DFT results

With r2SCAN+D3(BJ), we obtain for monoclinic selenium (Se) in C2/m, monoclinic (remark: doubtful) a DOS within ~0.2 eV of EF of 0.149 states/eV per atom.

With DFT-r2SCAN, we obtain for tetragonal SnAuCu₆ in P4/mmm, tetragonal a DOS within ~0.2 eV of EF of 0.301 states/eV per atom.

Calculations on AgIn in P4/mmm (started as P4/mmm) with DFT-PBEsol yield a DOS within ~0.2 eV of EF of 0.335 states/eV per atom and an average electron speed at the Fermi level of 12.30 10⁵ m/s.

With DFT-r2SCAN, we obtain for L10 iron palladium a DOS within ~0.2 eV of EF of 0.608 states/eV per atom, a spin polarization near the Fermi level of -59.08 %, a largest local magnetic moment (spin contribution) of 3.268 μB and a relative energy E_rel vs. the CuPt-type polymorph of -90.71 meV/atom. In experiments on FePd (P4/mmm), the ordered moment is 3.01 μB (for Fe, extrapolated from room temperature to 0 K, by neutron diffraction).

Calculations on trigonal Ge₃Sn₂C₃ in P3m1, trigonal (at a pressure of 4 GPa) with DFT-PBEsol yield a DOS within ~0.2 eV of EF of 0.309 states/eV per atom.

With DFT-PBE, we obtain for tetragonal Al₂RhRu in P4/mmm, tetragonal (uniaxial strain ε = +1% along [110]) a DOS within ~0.2 eV of EF of 0.443 states/eV per atom, an average electron speed at the Fermi level of 5.085 10⁵ m/s, an E(ε) − E(0) of 1.218 meV/atom and a σ_uniaxial (tensile > 0) of 2.850 GPa.

Calculations on KCuVN2 in P-4m2 (-1% biaxial strain in the (001) plane) with DFT-r2SCAN yield a DOS within ~0.2 eV of EF of 0.245 states/eV per atom.

With DFT (LDA), we obtain for tetragonal W₂CaSrS₆ in P4/mmm, tetragonal (remark: doubtful) a DOS within ~0.2 eV of EF of 0.323 states/eV per atom.